According to r2SCAN+SOC, Cu2CdSnSeTe3 (space group Cm) has a formation energy of -0.30 eV per atom.

At the SevenNet-0 (machine-learned potential) level, RbNaI2O6 (space group Pm) shows a volume of 19.3 Å³ per atom.

At the SCAN level, Hf₂Ti₂N₄SO (space group Amm2, orthorhombic) shows a volume of 16.8 Å³ per atom.

According to HSE06, Au₃Cu (space group I4/mmm, tetragonal) has a volume of 16.3 Å³ per atom. As measured, Au3Cu (Pm-3m) has a volume of 15.76 Å³/atom (diffraction).

At the r²SCAN level, WO₂ (space group Fm3̄m, cubic) ((001) in-plane biaxial strain of -0.5%) shows a volume of 9.8 Å³ per atom. When unstrained WO2 (P21/c) is measured, the volume is 11.09 Å³/atom (diffraction).

At the HSE06 level, Ca₂NH (space group P3̄m1, trigonal) (remark: without LO-TO splitting) shows a highest zone-center phonon of 777 cm⁻¹.

According to r2SCAN+rVV10, Nb5RuCN5 (space group P3m1) has a density of states within about 0.4 eV of the Fermi level of 0.522 states/eV per atom.

At the r²SCAN level, Co₃Ni₂ (space group C2/m, monoclinic) shows a magnetic moment of 1.39 μB per atom. Experimentally, Co0.6Ni0.4 (alloy, Fm-3m) has a saturation moment per atom of 1.33 μB.

According to PET-MAD-S 1.6 (machine-learned potential), vacancy-ordered double perovskite Rb2SnBr6 (space group Fm-3m) (+0.75% biaxial strain in the (001) plane) has an energy relative to the unstrained cell of 0.093 meV/atom and a mean in-plane stress, positive in tension of 0.084 GPa.

At the r²SCAN level, SrLaF₅ (space group C2/c, monoclinic) shows a density of 5.057 g/cm³, a mean distance to the nearest neighbour of 2.423 Å, a lattice constant a of 4.399 Å, a lattice constant b of 16.31 Å, a lattice constant c of 5.894 Å and a β of the conventional cell of 92.76 °.

According to r2SCAN+D3(BJ)-ATM, SnC (space group P4₂/mnm, tetragonal) (remark: doubtful) has a mean electronic relative permittivity of 8.792 and a long-wavelength refractive index (mean over directions) of 2.965.

According to PBEsol, Ti₄GaSn (space group C2/m, monoclinic) has a volume of 16.8 Å³ per atom.

At the BLYP level, PtCu₃ (space group Pm3̄m, cubic) shows a density of states within about 0.4 eV of the Fermi level of 0.431 states/eV per atom.

According to r2SCAN+SOC, Zn₂Ge₂P₃Bi (space group C2, monoclinic) has a volume of 22.3 Å³ per atom.

According to SevenNet-0+D3(BJ) (machine-learned potential), β-BaHfP₂O₈ has a shear modulus (Hill average) of 39.69 GPa, a Young's modulus (Hill average) of 100.2 GPa, an elastic constant C11 of 160.7 GPa, an elastic constant C12 of 78.15 GPa, an elastic constant C13 of 33.50 GPa and an elastic constant C33 of 80.79 GPa.

At the AM05 level, MgPtGa₃ (space group I4mm, tetragonal) shows a formation energy of -0.41 eV per atom.

At the HSE06 level, Nb2W2VC5 (space group P3m1) shows a theoretical band gap of 0.00 eV.

At the PBEsol level, TiTaNb₂Ge₂ (space group P4mm, tetragonal) (remark: doubtful: the cell is unstable against strain in DFT) shows an elastic constant C11 of 193.3 GPa, an elastic constant C12 of 221.3 GPa, an elastic constant C13 of 98.76 GPa, an elastic constant C33 of 361.5 GPa and an elastic constant C44 of 31.39 GPa.

According to r²SCAN, MgZnGa (space group F-43m) has a volume of 18.8 Å³ per atom.

According to PET-OMAD-S (machine-learned potential), BaMg₃C₄N₈ (space group R3̄m, rhombohedral) has a volume of 12.8 Å³ per atom.

According to r²SCAN, Ba₂ZnWO₆ (space group Fm3̄m, cubic) ((110) in-plane biaxial strain of +1.2%) (remark: without LO-TO splitting) has a highest zone-center phonon of 801 cm⁻¹. Experimentally, unstrained Ba2ZnWO6 (Fm-3m) has a highest zone-centre phonon of 822 cm⁻¹ (powder, Raman).

According to HSE06+D3(BJ), Zr2S3Te (space group P3m1) has a theoretical band gap of 0.00 eV.

At the ωB97X level, PbNb₂O₆ (space group C2/m, monoclinic) ((001) in-plane biaxial strain of +3%) shows a theoretical band gap of 8.64 eV.

According to optB88-vdW, HfTiHg (space group P4/nmm, tetragonal) has a theoretical band gap of 0.00 eV.

According to r²SCAN, PtSi₄C₄Sn (space group P3m1, trigonal) has a density of states within about 0.2 eV of the Fermi level of 0.135 states/eV per atom, a shear modulus (Hill average) of 70.83 GPa, a Young's modulus (Hill average) of 187.9 GPa, an elastic constant C11 of 336.7 GPa, an elastic constant C12 of 103.3 GPa and an elastic constant C13 of 65.31 GPa.

At the PET-MAD-S 1.6+D3(BJ) (machine-learned potential) level, Cd₃Zn₃SeTe₅ (space group P3m1, trigonal) (+3% [0001] uniaxial strain) shows a lowest optical phonon at the zone centre (negative if imaginary) of 21.23 cm⁻¹.

According to PET-OMat-S (machine-learned potential), ScTe2 (space group C2/m) has a volume of 27.6 Å³ per atom.

According to PBEsol, InVO₂ (space group R3̄m, rhombohedral) (shear strain of +3% between the [0001] and [11̄00] directions) has a density of states within about 0.2 eV of the Fermi level of 0.811 states/eV per atom, a mean Fermi velocity of 2.062 10⁵ m/s, a spin polarisation near the Fermi level of 83.16 %, a largest spin moment on one atom of 1.353 μB, an energy relative to the unstrained cell of 0.871 meV/atom and a shear stress of 0.683 GPa.

At the SevenNet-l3i5 (machine-learned potential) level, K₅H₄F (space group R3̄m, rhombohedral) shows a formation energy of -0.72 eV per atom.

At the HSE06 level, TiPdZn₂ (space group Pmmn, orthorhombic) (remark: doubtful: it includes the strain energy of another functional's geometry) shows a formation energy of -0.42 eV per atom.

At the HSE06 level, BaS₂ (space group Immm, orthorhombic) shows a volume of 30.5 Å³ per atom. When BaS2 (C2/c) is measured, the volume is 29.04 Å³/atom (diffraction).

At the r²SCAN level, Ni₃In (space group Pm3̄m, cubic) (-1.2% [001] uniaxial strain) shows a lowest optical phonon at the zone centre (negative if imaginary) of 136.8 cm⁻¹.